Calculated properties

Ga3P2As [Cm, No. 8] (Cm order) was studied in DFT-PBE, where its E_form equals -0.39 eV atom⁻¹.
Within DFT (LDA), Ga4NPAs2 [Pmm2, No. 25] (remark: doubtful: it includes the strain energy of another functional's geometry) is found to have an E_form of 0.21 eV atom⁻¹.
InCuAl2O4 [P-6m2, No. 187] was studied in DFT (r2SCAN), where its E_form equals -2.34 eV atom⁻¹.
Within SevenNet-l3i5 (machine-learned potential), LiAg2Al2 [P4/nmm, No. 129] is found to have an E_form of -0.06 eV atom⁻¹.
Within DFT-PBE, KTiHf2O6 [Fm-3m, No. 225] is found to have an E_form of -2.44 eV atom⁻¹.
TaSi3C4 [P3m1] was studied in SevenNet-0 (machine-learned potential), where its E_form equals -0.21 eV atom⁻¹.
MnPtNi6 [P4/mmm, No. 123] was studied in DFT-PBEsol, where its E_form equals -0.05 eV atom⁻¹.
Within DFT-PBEsol, Sr2HfPbO6 [Amm2, No. 38] is found to have an E_form of -2.59 eV atom⁻¹.
In experiments on LiTaO3 (rhombohedral, R3c), the formation enthalpy is -1416 kJ/mol (powder, 298 K, oxide melt solution calorimetry with thermochemical cycle). Within DFT (LDA), paraelectric LiTaO3 (remark: doubtful: it includes the strain energy of another functional's geometry) is found to have an E_form of -3.00 eV atom⁻¹.
Within PBE+U, BaErMn2O5 [P4/nmm, No. 129] is found to have an E_form of -2.83 eV atom⁻¹.
Sn4PtSe10 [P-3m1, No. 164] was studied in DFT (LDA) (remark: doubtful: it includes the strain energy of another functional's geometry), where its E_form equals -0.34 eV atom⁻¹.
HfZr4TiN6 [Pm, No. 6] was studied in DFT (LDA) (remark: doubtful: it includes the strain energy of another functional's geometry), where its E_form equals -2.16 eV atom⁻¹.